DFT results

Formula & Space group & System & Theory & Remark & Result & expt. \\
\hline
WMoNi3Al7 & P312 & on the lattice of WMoPt3Al7 & DFT (PBE) & - & avg. NN distance r$_{NN}$ 2.678 angstrom; average distance from the Ni site to its 12 nearest neighbors 2.783 angstrom & - \\
CsCl-type RbI & Pm-3m & -2% biaxial strain in the (001) plane & GW (G0W0@PBE) & - & calculated electronic band gap 5.59 eV & unstrained RbI (rocksalt, Fm-3m): band gap = 6.1 eV \\
tetragonal CsSnI$_{2}$Br & P4/mmm & - & r2SCAN meta-GGA & - & mean atomic volume 45.7 Å^3/atom & - \\
K2NaGaP2 & Ibam & +1.5% uniaxial strain along [010] & revPBE & doubtful & harmonic mean of the directional hole effective masses 0.586 m₀ & - \\
cubic La$_{4}$As$_{3}$ & I-43d & cell parameters taken from La$_{4}$Sb$_{3}$ & vdW-DF-cx & doubtful & mean density of states in a window of roughly ±0.4 eV centred on E$_{F}$ 0.965 states/eV per atom & - \\
trigonal ZrTaCN & P3m1 & (0001)-plane biaxial strain: -0.5% & PET-OMAD-S (machine-learned potential) & - & mean atomic volume 11.3 Å^3/atom & - \\
tetragonal HfNi$_{2}$Si$_{2}$ & I4/mmm & - & DFT (PBE) & - & ρ$_{0}$ × λ (∥ c) 7.371 10⁻¹⁶ Ω m² & - \\
hexagonal WSi$_{2}$ & - & (0001)-plane biaxial strain: +1.6% & SevenNet-l3i5 (machine-learned potential) & - & lowest q = 0 optical phonon frequency ν$_{opt}$ (minus sign if imaginary) 87.27 cm⁻¹ & - \\
orthorhombic ordered W$_{0.75}$Mo$_{0.25}$S$_{2}$ & Imm2 & - & GFN1-xTB (tight binding) & - & calculated electronic band gap 1.78 eV & W0.75Mo0.25S2 (alloy, P63/mmc): band gap = 2.27 eV (1 layer, 300 K, scanning tunnelling spectroscopy) \\
cubic CuAlCr$_{4}$S$_{8}$ & F-43m & - & rSCAN & - & calculated electronic band gap 0.79 eV & - \\
hexagonal ordered W$_{0.25}$Mo$_{0.75}$N & P6$_{3}$mc & - & r2SCAN meta-GGA & - & cell parameter a 5.727 angstrom; c-axis length 5.666 angstrom; crystallographic density D$_{x}$ 10.89 g/cm³; avg. NN distance r$_{NN}$ 2.141 angstrom; minimum first-shell distance around Mo 2.167 angstrom; longest Mo–neighbour distance in the first coordination sphere 2.216 angstrom & - \\
α-PbO2-type MgH$_{2}$ & - & +2% biaxial strain parallel to (001), zero out-of-plane strain & vdW-DF-cx & - & electron effective mass 0.51 m₀ & - \\
rutile ZnF2 & P42/mnm & - & HSE06 hybrid DFT & - & calculated electronic band gap 5.92 eV & band gap = 7.0 eV \\
rhombohedral GaP & R-3m & - & DFT (PBEsol) & - & calculated electronic band gap 0.68 eV & GaP (phase not stated): band gap = 2.24 eV (indirect, fundamental absorption edge) \\
rhombohedral Li$_{2}$TaNbO$_{6}$ & R-3 & - & r²SCAN+rVV10 & - & harmonic mean of the directional hole effective masses 1.676 m₀ & - \\
CdSMoO$_{6}$ & - & sheet & r2SCAN meta-GGA & - & ionization energy 9.14 eV & - \\
FeLa2BiO6 & R-3 & - & DFT (PBE) & - & net spin moment 0.50 μ_B/atom & - \\
hexagonal MoWS$_{2}$Te$_{2}$ & P-6m2 & +1.5% biaxial strain parallel to (0001), zero out-of-plane strain & PBE+D3(BJ) & - & lowest q = 0 optical phonon frequency ν$_{opt}$ (minus sign if imaginary) 28.60 cm⁻¹ & - \\
cubic Ru$_{4}$C & Pm-3m & - & DFT (PBE) & - & ΔE$_{f}$ 0.38 eV per atom & - \\
Hg2GeSe4 & Ama2 & - & DFT-LDA & - & crystallographic density D$_{x}$ 7.212 g/cm³; avg. NN distance r$_{NN}$ 2.467 angstrom; cell parameter a 7.897 angstrom; lattice constant b 7.865 angstrom; c-axis length 11.71 angstrom & Hg2GeSe4 (low-temperature tetragonal, I-4): density = 7.241 g/cm³ (150 K, calculated from lattice parameters, X-ray) \\
rhombohedral Al$_{2}$O$_{3}$ & R3m & +0.8% strain applied along the [0001] axis & DFT (PBE) & - & ΔE vs. the undeformed cell 0.543 meV/atom; uniaxial normal stress (compression negative) 2.703 GPa & - \\
FeSi-type RuSi & P2$_{1}$3 & - & PW91 & - & Poisson's ratio (Hill) 0.284; longitudinal wave velocity of the polycrystalline aggregate 6.556 km/s; transverse sound velocity v$_{t}$ of the polycrystalline aggregate 3.600 km/s; θ$_{D}$ from the mean sound velocity 502.3 K & - \\
TiNbC2 & P4/mmm & at 4.5 GPa & MACE-MPA-0 (machine-learned potential) & - & mean atomic volume 10.6 Å^3/atom & - \\
BaSrHf2O6 & P4/mmm & +1% uniaxial strain along [110] & HSE06@PBE & - & calculated E$_{g}$^dir 5.637 eV & - \\
trigonal MgCdZn$_{2}$O$_{4}$ & P3m1 & P3m1-type order, 30% pairs of dissimilar atoms & DFT (PBEsol) & - & harmonic mean of the directional hole effective masses 0.663 m₀; energy per atom referenced to the P3m1-ordered phase with 40% unlike pairs 1.636 meV/atom & - \\
trigonal ordered InSe$_{0.75}$S$_{0.25}$ & P3m1 & (0001)-plane biaxial strain: -0.75% & HSE06@PBE & - & calculated electronic band gap 1.26 eV & - \\
ZrSeTe & - & sheet & r2SCAN meta-GGA & - & electron affinity χ 4.89 eV & - \\
NbMoSe$_{3}$Te & - & sheet & DFT-LDA & doubtful & workfunction 5.70 eV & - \\
Sn2HfGeSi2N8 & Pm & - & DFT (PBEsol) & doubtful & harmonic mean of the directional hole effective masses 1.361 m₀ & - \\
La2O3 & P6/mmm & - & DFT (PBEsol) & - & mean atomic volume 22.4 Å^3/atom & La2O3 (Ia-3): volume = 18.62 Å³/atom (diffraction) \\
trigonal In$_{5}$AlAs$_{6}$ & P3m1 & - & DFT-LDA & - & cell parameter a 4.223 angstrom; c-axis length 20.70 angstrom; crystallographic density D$_{x}$ 5.457 g/cm³; avg. NN distance r$_{NN}$ 2.568 angstrom; minimum first-shell distance around In 2.599 angstrom; longest In–neighbour distance in the first coordination sphere 2.625 angstrom & - \\
monoclinic ordered Sn$_{0.4}$Si$_{0.6}$C & Cm & +2.4% strain applied along the [010] axis & DFT (PBE) & - & calculated E$_{g}$^dir 1.774 eV & - \\